DFT results

Compound; Symmetry; System; Method; Remark; Result; experimental value
Ba2AlSbTe5; Pnma; -; derived from perturbation theory for the dielectric response (r2SCAN); -; "maximum refractive index n over all polarization directions 2.92; average Sb BEC 2.95 e"; -
ScHf4MoTc2O; P4/mmm; -; r2SCAN; -; "ρ_calc 11.66 g/cm3; decomposition energy (negative if stable) 74 meV/atom; cohesive energy (E_coh) 6.52 eV per atom; density of states at the Fermi level 0.74 per eV per atom"; -
Sc3BeB5; P-62m; -; r2SCAN; -; "ρ_calc 3.44 g/cm3; decomposition energy (negative if stable) 59 meV/atom; cohesive energy (E_coh) 5.91 eV per atom; density of states at the Fermi level 0.29 per eV per atom"; -
TiV2C3; P21/m; -; r2SCAN; -; formation enthalpy -0.69 eV per atom; -
GaVO4; C2/m; -; r2SCAN+U, of the electrons alone, at long wavelengths; -; "birefringence Δn 0.345; n 2.254"; -
half-Heusler ThRhSb; -; temperature: 300; r2SCAN; -; lattice thermal conductivity along [001] at room temperature obtained by solving the BTE with r2SCAN force constants 3.80 W m⁻¹ K⁻¹; -
CdP2; P43212; -; r2SCAN+rVV10; -; "ρ_calc 4.80 g/cm3; decomposition energy (negative if stable) 106 meV/atom; cohesive energy (E_coh) 2.88 eV per atom"; CdP2 (α, Pna21): density = 4.18 g/cm³ (single crystal, X-ray)
Fe2Co3Al; Cmmm; -; r2SCAN; -; K_0 205 GPa; -
NaGaI4; I-4; -; HSE06; -; V/N 50.1 Å^3/atom; -
NaPd3H4; Pbam; -; r2SCAN; -; "ρ_calc 7.45 g/cm3; decomposition energy (negative if stable) 46 meV/atom; cohesive energy (E_coh) 3.01 eV per atom; density of states at the Fermi level 0.15 per eV per atom"; -
calcite-type AlBO3; R-3c; temperature: 300; Boltzmann equation in PET-MAD, on a structure that the potential relaxed and DFT didn't; -; "proportion of lattice thermal conductivity due to interband phonon tunnelling at room temperature (Boltzmann transport, machine-learned interatomic potential) 1.27 %; four-phonon scattering fraction for heat-carrying phonons at room temperature (BTE, MLIP) 3.5 %; phonon MFP at 50% of cumulative κ_L at room temperature from the Boltzmann transport equation with an MLIP 36.3 nm; phonon thermal conductivity along a at room temperature from the BTE with MLIP force constants 41.01 W m⁻¹ K⁻¹; κ_lat along the b axis at room temperature from the phonon Boltzmann equation with a machine-learned potential 41.01 W m⁻¹ K⁻¹; lattice thermal conductivity along the c axis at room temperature (BTE, MLIP) 39.78 W m⁻¹ K⁻¹"; -
PtCr2Se6; P-31m; -; r2SCAN+rVV10; -; calculated band gap of the free-standing monolayer 0.00 eV; -
Cu3NbS4; P-43m; temperature: 300; Boltzmann equation in PET-MAD, on a structure that the potential relaxed and DFT didn't; -; "proportion of lattice thermal conductivity due to interband phonon tunnelling at room temperature (Boltzmann transport, machine-learned interatomic potential) 3.43 %; four-phonon scattering fraction for heat-carrying phonons at room temperature (BTE, MLIP) 9.2 %; phonon MFP at 50% of cumulative κ_L at room temperature from the Boltzmann transport equation with an MLIP 53.8 nm; phonon thermal conductivity along a at room temperature from the BTE with MLIP force constants 3.67 W m⁻¹ K⁻¹; κ_lat along the b axis at room temperature from the phonon Boltzmann equation with a machine-learned potential 3.67 W m⁻¹ K⁻¹; lattice thermal conductivity along the c axis at room temperature (BTE, MLIP) 3.67 W m⁻¹ K⁻¹"; thermal conductivity = 2.71 W/(m K) (polycrystal, 323 K, laser flash)
La2YTa3O12; C2/c; -; r2SCAN; without LO-TO splitting; top zone-centre optical mode 824 cm-1; -
hexagonal WSi2; P6222; -; r2SCAN; -; total magnetic moment per atom 0.00 μB per atom; -
DyAuAl; Pnma; -; r2SCAN; -; formation enthalpy -0.89 eV per atom; -
BiGe2O6; P-31m; element: Bi; r2SCAN, with a core hole; -; "average Bi 4f7/2 binding energy (core-hole method) 156.68 eV; maximum Bi 4f7/2 BE difference between sites 0.00 eV"; -
LiBiSe2; P3m1; -; r2SCAN+rVV10; -; K_0 39 GPa; -
brannerite-type MgV2O6; -; -; HSE06; -; calculated min. direct gap 4.15 eV; -
Cs3K2SnP3; P21/c; temperature: 300, mass of: K, mass: 132.9; Boltzmann equation in r2SCAN+rVV10, with K's mass set to 132.9; -; "relative coherence contribution to the lattice thermal conductivity at room temperature (BTE, r2SCAN, one element's mass changed) 30.88 %; r2SCAN BTE 4ph share of heat-carrying phonon scattering at room temperature with mass substitution on one element 10.9 %; κ-weighted median phonon MFP at room temperature with mass substitution on one element (Boltzmann transport, r2SCAN meta-GGA) 24.3 nm; BTE-calculated LTC along the a axis at room temperature using r2SCAN with one element assigned a different mass 0.44 W m⁻¹ K⁻¹; r2SCAN lattice thermal conductivity κ_lat in the b direction at room temperature from the Boltzmann transport equation with one element's mass altered 0.41 W m⁻¹ K⁻¹; κ_L along c at room temperature (r2SCAN BTE, mass of one atomic species changed) 0.43 W m⁻¹ K⁻¹"; -
Re8CuAl5; P4/mmm; -; Meep, on r2SCAN; -; "WGP extinction ratio at 365 nm 48.5 dB; WGP transmittance at 365 nm 58 %"; -
Sc4ZrC2N3; R-3m; -; r2SCAN; -; "ρ_calc 4.66 g/cm3; decomposition energy (negative if stable) 75 meV/atom; cohesive energy (E_coh) 6.69 eV per atom; density of states at the Fermi level 0.20 per eV per atom"; -
MgNiO2; R-3m; -; r2SCAN+U; -; formation enthalpy -2.14 eV per atom; -
KBa3Bi2In2O12; R-3m; -; r2SCAN; -; "rms electron velocity at the Fermi level 2.42 10⁵ m/s; plasma energy along the a direction 1.39 eV; ω_p,b 1.39 eV; ω_p (E ∥ c) 0.70 eV"; -
Mg7BeSi16O40; P2; -; r2SCAN; -; formation enthalpy -3.00 eV per atom; -
Ca2CuO3; Immm; -; r2SCAN+U+rVV10; -; total magnetic moment per atom 0.00 μB per atom; -
Sr2Bi2ZnTi3O12; Cmm2; -; r2SCAN; -; V/N 13.4 Å^3/atom; -
PtSnS; Pca21; -; TASK; -; calculated E_g,dir^TASK − E_g,fund^TASK 0.13 eV; -
Cu2HgTiTe4; P-42m; -; r2SCAN; -; formation enthalpy -0.43 eV per atom; -
LaAlN2; P212121; -; r2SCAN; -; formation enthalpy -1.44 eV per atom; -
LaBe2B3O8; Cc; -; r2SCAN, static, by perturbation theory; -; "maximum static SHG coefficient for parallel polarizations 1.87 pm/V; powder average of the second-order non-linear coefficient d at zero frequency 1.17 pm/V"; -
ScNi2B2C; Cmcm; -; linear response in r2SCAN; -; λ_ep 0.29; -